| crystal | symmetry | case | measured | method | remark | result |
|---|---|---|---|---|---|---|
| BaLaBiH8 | C2 | - | - | MACE-MPA-0 (machine-learned potential) | - | lowest ω<sub>opt</sub>(Γ) (< 0 if imaginary) -730.5 1/cm |
| Ru | - | biaxially strained by -1.5% in the (10-10) plane | - | PET-OMAD-S (machine-learned potential) | - | lowest ω<sub>opt</sub>(Γ) (< 0 if imaginary) 215.2 1/cm |
| TiTa<sub>2</sub>MoAl<sub>8</sub> | #44 | - | - | PET-OMAD-S (machine-learned potential) | - | lowest ω<sub>opt</sub>(Γ) (< 0 if imaginary) 86.08 1/cm |
| SrSnTi2O6 | P4/mmm | - | - | SevenNet-0 (machine-learned potential) | - | lowest ω<sub>opt</sub>(Γ) (< 0 if imaginary) -188.4 1/cm |
| rutile (TiO<sub>2</sub>) | - | - | - | PBEsol | doubtful | lowest ω<sub>opt</sub>(Γ) (< 0 if imaginary) 82.92 1/cm |
| AgGaO<sub>2</sub> | #194 | at the lattice parameters of AgAlO<sub>2</sub> | - | PBEsol | - | lowest ω<sub>opt</sub>(Γ) (< 0 if imaginary) 14.42 1/cm; direction-averaged optical dielectric constant 6.370; long-wavelength index of refraction (isotropic average) 2.524; birefringence Δn (n<sub>e</sub> − n<sub>o</sub>) -0.242 |
| 2H-CuAlO2 | P63/mmc | - | CuAlO2 (R-3m): electronic permittivity = 3.6 (single crystal, along c, refractive index from interference fringes) | PBEsol+D3(BJ) | - | lowest ω<sub>opt</sub>(Γ) (< 0 if imaginary) 71.91 1/cm; direction-averaged optical dielectric constant 5.798 |
| LiBiTi<sub>2</sub>O<sub>6</sub> | #25 | - | - | SevenNet-0 (machine-learned potential) | - | lowest ω<sub>opt</sub>(Γ) (< 0 if imaginary) 53.17 1/cm |
| TaNbN<sub>2</sub> | #44 | - | - | PET-OMat-S (machine-learned potential) | - | lowest ω<sub>opt</sub>(Γ) (< 0 if imaginary) 176.6 1/cm |
| InGaPAs | #25 | - | - | WC | - | lowest ω<sub>opt</sub>(Γ) (< 0 if imaginary) 64.03 1/cm |
| HfO2 | Pca21 | - | HfO2 (phase not stated): electronic permittivity = 4 (from refractive index squared) | PBEsol | - | lowest ω<sub>opt</sub>(Γ) (< 0 if imaginary) 123.7 1/cm; direction-averaged optical dielectric constant 5.074 |
| CdI2-type NiO<sub>2</sub> | - | biaxially strained by -1% in the (0001) plane | - | PBE+D3(BJ) | - | lowest ω<sub>opt</sub>(Γ) (< 0 if imaginary) 487.1 1/cm |